With GGA-PBEsol, we obtain for PtCu3 (#65) a bulk modulus of 196 GPa.
Calculations on Ca2Au2AsP (#156) with r²SCAN (remark: doubtful) yield a bulk modulus of 73 GPa.
With PET-OMAD-S+D3(BJ) (machine-learned potential), we obtain for Sc2Se2Te (#71) a bulk modulus of 49 GPa.
Calculations on Mg2Cd3SSe4 (#44) with GGA-PBEsol yield a bulk modulus of 52 GPa.
With SevenNet-0 (machine-learned potential), we obtain for Nd2AuZnSi2 (#187) a bulk modulus of 83 GPa.
Calculations on Sn2TiS2Se4 (P3m1) with PET-OMAD-S+D3(BJ) (machine-learned potential) yield a bulk modulus of 47 GPa.
With GGA-PBEsol, we obtain for HfTiNS (P63mc) a bulk modulus of 194 GPa.
Calculations on TiOs2Ge (#225) with HSE yield a bulk modulus of 293 GPa.
Calculations on oP10-chromium tetraboride with PET-OMAD-S (machine-learned potential) yield a bulk modulus of 263 GPa. Experimentally, it has a bulk modulus of 232 GPa.
With GGA-PBEsol, we obtain for V4C3O (#65) a bulk modulus of 300 GPa.
With HSE, we obtain for Ru3P2 (#164) a bulk modulus of 259 GPa.
Calculations on Al4NP2Sb (#156) with GGA-PBEsol yield a bulk modulus of 81 GPa.
With GGA-PBEsol, we obtain for Zn4S3Te (I-42m) a bulk modulus of 69 GPa.
With PET-OMat-S (machine-learned potential), we obtain for Al4P2AsSb (#160) a bulk modulus of 66 GPa.
With GGA-PBEsol, we obtain for YRhSe (#216) a bulk modulus of 111 GPa.
With HISS, we obtain for RbKLiBi (P21/m) a bulk modulus of 13 GPa.
Calculations on half-Heusler TiCoAs (F-43m) with LDA yield a bulk modulus of 195 GPa.
Calculations on Cs2KRhH6 (#225) with LDA yield a bulk modulus of 28 GPa.
Calculations on TaMn4Pt (F-43m) with PET-OMat-S (machine-learned potential) yield a bulk modulus of 217 GPa.
Calculations on YZn3N3 (P63/mmc) with GGA-PBEsol yield a bulk modulus of 157 GPa.
With rigid-ion Morse (force field), we obtain for Ca3SiO5 (tricalcium silicate) (#215) a bulk modulus of 100 GPa.
With GGA-PBEsol, we obtain for SrTaPt (#129) a bulk modulus of 76 GPa.
With PET-OMat-S (machine-learned potential), we obtain for Mn2Al3In (#69) a bulk modulus of 111 GPa.
With GGA-PBEsol, we obtain for Zn2PtAg (#47) a bulk modulus of 148 GPa.
Calculations on In5Sb3Te3 (#25) with PET-OMat-S (machine-learned potential) yield a bulk modulus of 22 GPa.
Calculations on MgP2 (#33) with PET-OMAD-S (machine-learned potential) yield a bulk modulus of 54 GPa.
With GGA-PBEsol, we obtain for Ba4CuPdO6 (#12) a bulk modulus of 95 GPa.
With GGA-PBEsol, we obtain for In2GaAlSbAs2P (#8) a bulk modulus of 60 GPa.
With GGA-PBEsol, we obtain for RbN3 (rubidium azide) (#166) a bulk modulus of 16 GPa. Measurements on RbN3 (I4/mcm) find a bulk modulus of 18.4 GPa (295 K, in-situ high-pressure X-ray diffraction).
Calculations on NbRu7 (#42) with PET-MAD-S 1.6 (machine-learned potential) yield a bulk modulus of 238 GPa.
With GGA-PBEsol, we obtain for BeHgZn2S4 (#121) a bulk modulus of 78 GPa.
Calculations on TaIr2Cu (#139) with PET-MAD-S 1.6 (machine-learned potential) yield a bulk modulus of 233 GPa.